Benchmark for C4H2Cl2N2 (P21/c)

Volume: calculated: r²SCAN+rVV10 13.54 Å³/atom | expt.: 14.54 Å³/atom (294 K, diffraction)